DFT results

Formula & Symmetry & Case & Theory & Cell volume per atom [Å³/atom] & experiment \\
\hline
Sn3Si5C4Ge4 & P3m1 & - & PET-OMAD-S (machine-learned potential) & 17.4 & - \\
InGaAs2 & R-3m & +1.6% biaxial strain in the (0001) plane & DFT-PBE & 21.9 & - \\
CoRh2Ni3Al6 & Pmm2 & - & DFT-PBEsol & 12.2 & - \\
WS2 & P63/mmc & under uniaxial strain of +2% in the [11-20] direction & PBE+D3(BJ) & 17.7 & unstrained WS2 (P63/mmc): volume 17.68 Å³/atom (diffraction) \\
Co2Al13Zn & Amm2 & - & DFT-PBE & 15.4 & - \\
hexagonal close-packed Re & - & - & DFT-PBEsol & 14.6 & volume 14.71 Å³/atom (diffraction) \\
Ti3Mo2Cu5 & P3m1 & pressure: 10 GPa & DFT-r2SCAN & 13.3 & - \\
ordered Ti0.5Hf0.5Se2 & Imma & - & DFT-r2SCAN & 24.3 & - \\